hexagonal KLiSO4: theory against experiment

C13: calculated: DFT (r2SCAN) 24.4 GPa | measured: 22.4 GPa (at room temperature, by ultrasonic measurement, on a single crystal); 22.37 GPa (ultrasonic pulse echo overlap)
C33: calculated: DFT (r2SCAN) 84.9 GPa | measured: 67.45 GPa (ultrasonic pulse echo overlap)
Volume: calculated: PBEsol+D3 13.81 Å³/atom; DFT (r2SCAN) 14.07 Å³/atom; r²SCAN0 13.85 Å³/atom; hybrid DFT (HSE06) 14.36 Å³/atom; DFT (PBE) 14.74 Å³/atom; MACE-MPA-0 (machine-learned potential) 14.98 Å³/atom | measured: 14.12 Å³/atom (diffraction)
C11: calculated: DFT (r2SCAN) 59.7 GPa | measured: 57.2 GPa (at room temperature, by ultrasonic measurement, on a single crystal); 57 GPa (295 K, ultrasonic pulse echo)
C12: calculated: DFT (r2SCAN) 28.9 GPa | measured: 29.2 GPa (295 K, ultrasonic pulse echo)
Lattice constant c: calculated: DFT (PBE) 8.801 Å; DFT (r2SCAN) 8.709 Å | measured: 8.62 Å (H1_4); 8.6 Å (II, 298 K); 8.63 Å; 8.634 Å (diffraction)